First-principles data

## tetragonal SrVO3 [No. 127]
r²SCAN+U results
maximum magnetic moment on an individual atom: 0.74 Bohr magnetons
net magnetization: 0.00 T
energy by which FM order is favored over the best competing order: -31 meV per magnetic atom

## orthorhombic Fe5B2 [No. 65]
revTPSS results
maximum magnetic moment on an individual atom: 2.44 Bohr magnetons
net magnetization: 1.90 T
absolute spin polarisation at the Fermi level: 2 %
energy by which FM order is favored over the best competing order: 10 meV per magnetic atom

## tetragonal Ba4Mo3O10 [No. 139]
r²SCAN+U results
maximum magnetic moment on an individual atom: 1.06 Bohr magnetons
net magnetization: 0.00 T
energy by which FM order is favored over the best competing order: -142 meV per magnetic atom

## orthorhombic Cu2OF2 [No. 70]
r²SCAN+U results
maximum magnetic moment on an individual atom: 0.72 Bohr magnetons
net magnetization: 0.00 T
energy by which FM order is favored over the best competing order: -13 meV per magnetic atom

## monoclinic MoP2O7 [No. 5]
r²SCAN+U results
maximum magnetic moment on an individual atom: 1.13 Bohr magnetons
net magnetization: 0.00 T
energy by which FM order is favored over the best competing order: -3 meV per magnetic atom

## LiMo8O12(PO4)8 [P-1]
r²SCAN+U results
remark: the magnetic order is undecided
maximum magnetic moment on an individual atom: 0.26 Bohr magnetons
net magnetization: 0.01 T
energy by which FM order is favored over the best competing order: 0.0 meV per magnetic atom

## monoclinic Cr5S8 [No. 12]
r²SCAN results
remark: the magnetic order is undecided
maximum magnetic moment on an individual atom: 2.60 Bohr magnetons
net magnetization: 0.41 T
absolute spin polarisation at the Fermi level: 99 %
energy by which FM order is favored over the best competing order: 0.0 meV per magnetic atom

## hexagonal CaCo2H6 [No. 191]
r²SCAN results
maximum magnetic moment on an individual atom: 1.09 Bohr magnetons
net magnetization: 0.41 T
absolute spin polarisation at the Fermi level: 71 %
energy by which FM order is favored over the best competing order: 7 meV per magnetic atom

## YCo2Si [Pnma]
r²SCAN results
maximum magnetic moment on an individual atom: 1.27 Bohr magnetons
net magnetization: 0.00 T
absolute spin polarisation at the Fermi level: 0.00 %
energy by which FM order is favored over the best competing order: -8 meV per magnetic atom

## monoclinic BaMn2O4 [No. 11]
r²SCAN+U results
maximum magnetic moment on an individual atom: 3.34 Bohr magnetons
net magnetization: 0.00 T
energy by which FM order is favored over the best competing order: -72 meV per magnetic atom

## MgMo2O4 [Fd-3m]
r²SCAN+U results
maximum magnetic moment on an individual atom: 1.75 Bohr magnetons
net magnetization: 0.00 T
energy by which FM order is favored over the best competing order: -217.4 meV per magnetic atom

## Mo2Ni3Ge [P63/mmc]
r²SCAN results
remark: the magnetic order is undecided
maximum magnetic moment on an individual atom: 0.48 Bohr magnetons
net magnetization: 0.00 T
absolute spin polarisation at the Fermi level: 0.00 %
energy by which FM order is favored over the best competing order: -2 meV per magnetic atom

## orthorhombic FeAlF5 [No. 71]
r²SCAN+U results
maximum magnetic moment on an individual atom: 3.42 Bohr magnetons
net magnetization: 0.00 T
energy by which FM order is favored over the best competing order: -1 meV per magnetic atom

## orthorhombic MnFe2Al3 [No. 47]
r²SCAN results
maximum magnetic moment on an individual atom: 3.02 Bohr magnetons
net magnetization: 0.00 T
absolute spin polarisation at the Fermi level: 0.00 %

## β-copper tetraborate
HSE06 results
maximum magnetic moment on an individual atom: 0.79 Bohr magnetons
net magnetization: 0.00 T
energy by which FM order is favored over the best competing order: -5 meV per magnetic atom

## NbFeB [Cmcm]
r²SCAN results
maximum magnetic moment on an individual atom: 2.60 Bohr magnetons
net magnetization: 0.73 T
absolute spin polarisation at the Fermi level: 11 %
energy by which FM order is favored over the best competing order: 47 meV per magnetic atom

## orthorhombic Mn2CoB2 [No. 65]
r²SCAN results
maximum magnetic moment on an individual atom: 2.71 Bohr magnetons
net magnetization: 1.76 T
absolute spin polarisation at the Fermi level: 53 %
energy by which FM order is favored over the best competing order: 52 meV per magnetic atom

## tetragonal TcFe3Si8 [No. 123]
r²SCAN results
remark: the magnetic order is undecided
maximum magnetic moment on an individual atom: 0.76 Bohr magnetons
net magnetization: 0.00 T
absolute spin polarisation at the Fermi level: 0.00 %
energy by which FM order is favored over the best competing order: -12 meV per magnetic atom

## monoclinic Cs3Co2F9 [No. 15]
HSE06 results
maximum magnetic moment on an individual atom: 3.11 Bohr magnetons
net magnetization: 0.00 T

## tetragonal CaMn2Ge2 [No. 139]
r²SCAN results
maximum magnetic moment on an individual atom: 3.68 Bohr magnetons
net magnetization: 0.00 T
absolute spin polarisation at the Fermi level: 0.00 %
energy by which FM order is favored over the best competing order: -185.4 meV per magnetic atom
experimental value: ordered moment = 2.7 μB (for Mn, roughly, at 2 K, by neutron diffraction)

## SrBiFeTiO6 [R3]
r²SCAN+U results
maximum magnetic moment on an individual atom: 3.97 Bohr magnetons
net magnetization: 0.00 T
energy by which FM order is favored over the best competing order: -13 meV per magnetic atom

## tetragonal CeMn2Si2 [No. 139]
r²SCAN results
remark: the magnetic order is undecided
maximum magnetic moment on an individual atom: 3.44 Bohr magnetons
net magnetization: 0.14 T
absolute spin polarisation at the Fermi level: 21 %
energy by which FM order is favored over the best competing order: -98 meV per magnetic atom

## hexagonal MnCu4In [No. 186]
r²SCAN results
maximum magnetic moment on an individual atom: 4.20 Bohr magnetons
net magnetization: 0.60 T
absolute spin polarisation at the Fermi level: 33 %
energy by which FM order is favored over the best competing order: 50 meV per magnetic atom
experimental value: ordered moment = 4.5 μB (for Mn, at 22 K, by neutron diffraction)

## Fe4Ni5 [I4/mmm]
r²SCAN results
maximum magnetic moment on an individual atom: 3.04 Bohr magnetons
net magnetization: 1.80 T
absolute spin polarisation at the Fermi level: 69 %
energy by which FM order is favored over the best competing order: 73 meV per magnetic atom